Computed values

Ni$_3$Pb$_4$ (R$\bar{3}$m) by DFT (PBEsol) -> density of states within about 0.2 eV of the Fermi level 0.517 states/eV per atom
SnYZn (P6$_3$/mmc), (0001) in-plane biaxial strain of +1%, no out-of-plane cell relaxation by hybrid DFT (HSE06) -> density of states within about 0.2 eV of the Fermi level 0.420 states/eV per atom, energy relative to the unstrained cell 2.601 meV/atom, mean in-plane stress, positive in tension 1.782 GPa
AlAuSeTe (P4mm) by rVV10 -> density of states within about 0.2 eV of the Fermi level 0.251 states/eV per atom
TlAlPAs (I41md) by LDA (VWN) -> density of states within about 0.2 eV of the Fermi level 0.406 states/eV per atom
1T-titanium diselenide, +1.5% strain applied along the [1$\bar{1}$00] axis by HSE06+D3(BJ) -> density of states within about 0.2 eV of the Fermi level 0.071 states/eV per atom
MoS$_6$TaW (Cm) by r2SCAN+D3(BJ) -> density of states within about 0.2 eV of the Fermi level 0.288 states/eV per atom
Hf$_3$OP (Cmcm), constrained to the Hf$_3$PN lattice by DFT (r2SCAN) -> density of states within about 0.2 eV of the Fermi level 0.487 states/eV per atom, shear modulus (Hill average) 95.59 GPa, Young's modulus (Hill average) 244.0 GPa, Poisson's ratio (Hill average) 0.276, longitudinal speed of sound in a polycrystal 4.953 km/s, transverse speed of sound in a polycrystal 2.754 km/s
MnGe (Pm-3m) by r2SCAN-L -> density of states within about 0.2 eV of the Fermi level 0.927 states/eV per atom, mean Fermi velocity 2.922 10⁵ m/s, spin polarisation near the Fermi level -80.43 %, largest spin moment on one atom 1.090 μB; vs expt.: MnGe (B20 cubic, P213): ordered moment 1.83 μB (for Mn, 10 K, neutron powder diffraction)